DFT (PBE) gives W₃Mo₅N₈ (P3m1) a lattice constant a of 5.746 Å, a unit cell dimension c of 5.693 Å, a ρ of 11.66 g/cc, a mean nearest-neighbour distance of 2.160 Å, a distance from nitrogen to the closest atom in its first coordination shell of 2.144 Å and a longest N–X distance (X = first-shell neighbor) of 2.250 Å.

Measurements on Ba2YInSe5 (Cmc21) find a = 4.252, b = 18.74, c = 13.271 Å (153 K, diffraction, on the paper's own axes). DFT (r2SCAN) predicts that Ba₂YInSe₅ (Cmc2₁) ((001) in-plane biaxial strain of -1%) has a lattice constant a of 4.245 Å, a length of lattice vector b of 18.81 Å, a unit cell dimension c of 13.56 Å, a ρ of 5.357 g/cc, a mean nearest-neighbour distance of 2.809 Å and a distance from barium to the closest atom in its first coordination shell of 3.273 Å.

DFT (PBEsol) gives Mo₂MnSi (Fm3̄m) (remark: not the ground state) a lattice constant a of 6.001 Å, a ρ of 8.451 g/cc and a mean nearest-neighbour distance of 2.598 Å.

DFT (PBEsol) gives B₆N₃AsP₂ (Cm) ((001) in-plane biaxial strain of +2%) a lattice constant a of 15.50 Å, a length of lattice vector b of 2.952 Å, a unit cell dimension c of 4.805 Å, a ρ of 3.681 g/cc, a mean nearest-neighbour distance of 1.697 Å and a distance from boron to the closest atom in its first coordination shell of 1.573 Å.

DFT (r2SCAN) predicts that Ta5W2C7 (R-3m) has a lattice constant a of 3.137 Å, a unit cell dimension c of 53.73 Å, a ρ of 14.76 g/cc, a mean nearest-neighbour distance of 2.205 Å, a distance from tungsten to the closest atom in its first coordination shell of 2.161 Å and a longest W–X distance (X = first-shell neighbor) of 2.232 Å.

DFT (PBE) predicts that Ga₂AsSb (Pmm2) ((100) in-plane biaxial strain of -2.4%) has a lattice constant a of 4.300 Å, a length of lattice vector b of 12.45 Å, a unit cell dimension c of 5.809 Å, a ρ of 5.385 g/cc, a mean nearest-neighbour distance of 2.516 Å and a distance from arsenic to the closest atom in its first coordination shell of 2.462 Å.

DFT (PBE) gives AlIn₂GaO₆ (R3) ((0001) in-plane biaxial strain of -4.5%) a lattice constant a of 5.049 Å, a unit cell dimension c of 14.48 Å, a ρ of 6.580 g/cc, a mean nearest-neighbour distance of 1.957 Å, a distance from indium to the closest atom in its first coordination shell of 2.057 Å and a longest In–X distance (X = first-shell neighbor) of 2.254 Å.

DFT (r2SCAN) predicts that WTeO6 (P4/mmm) (at 10 GPa) has a lattice constant a of 3.729 Å, a unit cell dimension c of 7.442 Å, a ρ of 6.538 g/cc, a mean nearest-neighbour distance of 1.861 Å, a distance from oxygen to the closest atom in its first coordination shell of 1.854 Å and a longest O–X distance (X = first-shell neighbor) of 1.867 Å.

DFT (PBEsol) predicts that TiNbMoSi₆ (P2) has a lattice constant a of 4.692 Å, a length of lattice vector b of 6.493 Å, a unit cell dimension c of 4.697 Å, a ρ of 5.418 g/cc, a mean nearest-neighbour distance of 2.530 Å and an interaxial angle β in the conventional cell of 119.8 degrees.

DFT (PBEsol) gives TiNbRu2 (P4/mmm) a lattice constant a of 3.056 Å, a unit cell dimension c of 6.310 Å, a ρ of 9.661 g/cc, a mean nearest-neighbour distance of 2.651 Å, a distance from niobium to the closest atom in its first coordination shell of 2.728 Å and a longest Nb–X distance (X = first-shell neighbor) of 3.155 Å.

DFT (PBEsol) gives Ba₂TiNbS₆ (P3̄m1) (-2.4% [11̄00] uniaxial strain) a lattice constant a of 6.635 Å, a unit cell dimension c of 5.698 Å, a ρ of 4.569 g/cc, a mean nearest-neighbour distance of 2.605 Å, a distance from barium to the closest atom in its first coordination shell of 3.311 Å and a longest Ba–X distance (X = first-shell neighbor) of 3.430 Å.

PBE+U predicts that Ca₂GdTaO₆ (P2₁/c) has a lattice constant a of 5.651 Å, a length of lattice vector b of 5.899 Å, a unit cell dimension c of 9.931 Å and an interaxial angle β in the conventional cell of 124.6 degrees.

Experimentally, unstrained FeBr2 (C6, P-3m1) has a density of 4.636 g/cm³. Experimentally, unstrained FeBr2 (CdI2 type, P-3m1) has a = 3.78 Å. rev-vdW-DF2 predicts that CdI2-type FeBr2 (P-3m1) (+1% uniaxial strain along [11-20]) has a lattice constant a of 3.676 Å, a unit cell dimension c of 6.198 Å, a ρ of 4.906 g/cc, a mean nearest-neighbour distance of 2.598 Å, a distance from iron to the closest atom in its first coordination shell of 2.598 Å and a longest Fe–X distance (X = first-shell neighbor) of 2.609 Å.

DFT (PBE) predicts that AuAg₃ (R3̄m) has a lattice constant a of 2.940 Å, a unit cell dimension c of 28.58 Å, a ρ of 12.12 g/cc and a mean nearest-neighbour distance of 2.921 Å.

PBE+U gives NaLiFe₂O₄ (Imma) a lattice constant a of 6.064 Å, a length of lattice vector b of 6.162 Å and a unit cell dimension c of 8.704 Å.

Experimentally, unstrained Cu2ZnGeTe4 (stannite, I-42m) has a density of 6.067 g/cm³ (300 K, X-ray). Experimentally, unstrained Cu2ZnGeTe4 (I-42m) has a = 5.99 Å (powder). DFT-LDA gives Cu2ZnGeTe4 (I-42m) (+2.4% biaxial strain in the (001) plane) a lattice constant a of 6.056 Å, a unit cell dimension c of 11.37 Å, a ρ of 6.177 g/cc, a mean nearest-neighbour distance of 2.541 Å, a distance from copper to the closest atom in its first coordination shell of 2.510 Å and a longest Cu–X distance (X = first-shell neighbor) of 2.510 Å.

PBE+U predicts that SrFeBO₄ (Ccc2) has a lattice constant a of 8.856 Å, a length of lattice vector b of 16.18 Å and a unit cell dimension c of 6.089 Å.

When FeSO4 (Pnma) is measured, a = 8.704, b = 6.801, c = 4.787 Å (293 K, diffraction, on the paper's own axes). PBE+U gives FeSO4 (Pnma) a lattice constant a of 8.822 Å, a length of lattice vector b of 6.912 Å and a unit cell dimension c of 4.885 Å.

Experimentally, unstrained WO3 (P21/c) has a density of 7.16 g/cm³. Experimentally, unstrained WO3 (α (tetragonal), P4/nmm) has a = 5.25, c = 3.915 Å (phase stable 720 to 900 C). DFT (PBE) gives WO3 (P4/nmm) (-3% biaxial strain in the (110) plane) a lattice constant a of 5.299 Å, a unit cell dimension c of 3.864 Å, a ρ of 7.100 g/cc, a mean nearest-neighbour distance of 1.829 Å, a distance from oxygen to the closest atom in its first coordination shell of 1.769 Å and a longest O–X distance (X = first-shell neighbor) of 1.922 Å.

PBE+D3(BJ) gives MoSTe (P-3m1) (+1.5% biaxial strain in the (0001) plane) a lattice constant a of 3.369 Å, a unit cell dimension c of 12.86 Å, a ρ of 6.719 g/cc, a mean nearest-neighbour distance of 2.526 Å, a distance from sulfur to the closest atom in its first coordination shell of 2.432 Å and a longest S–X distance (X = first-shell neighbor) of 2.432 Å.

Experiment gives Mn2Sb (P4/nmm) a = 4.077, c = 6.545 Å (295 K, powder X-ray diffraction) and a density of 7 g/cm³ (tetragonal, 298 K). DFT (PBE) predicts that tetragonal Mn2Sb (P4/nmm) has a lattice constant a of 3.902 Å, a unit cell dimension c of 6.462 Å, a ρ of 7.818 g/cc, a mean nearest-neighbour distance of 2.670 Å, a distance from antimony to the closest atom in its first coordination shell of 2.745 Å and a longest Sb–X distance (X = first-shell neighbor) of 2.764 Å.

DFT (PBEsol) predicts that W4AlN5 (I4/m) (at 3 GPa) has a lattice constant a of 6.789 Å, a unit cell dimension c of 4.196 Å, a ρ of 14.29 g/cc and a mean nearest-neighbour distance of 2.045 Å.

DFT (PBEsol) gives Ti₄Co₇Ge₆ (Im3̄m) (-1% [111] uniaxial strain) a lattice constant a of 7.545 Å, a ρ of 8.040 g/cc, a mean nearest-neighbour distance of 2.424 Å, a distance from titanium to the closest atom in its first coordination shell of 2.657 Å, a longest Ti–X distance (X = first-shell neighbor) of 2.720 Å and a mean strain normal to the load axis of 0.252 %.

PBE+D3(BJ) gives HfSnS4 (P-3m1) (+0.8% biaxial strain in the (0001) plane) a lattice constant a of 3.660 Å, a unit cell dimension c of 11.52 Å, a ρ of 5.283 g/cc, a mean nearest-neighbour distance of 2.565 Å, a distance from hafnium to the closest atom in its first coordination shell of 2.550 Å and a longest Hf–X distance (X = first-shell neighbor) of 2.550 Å.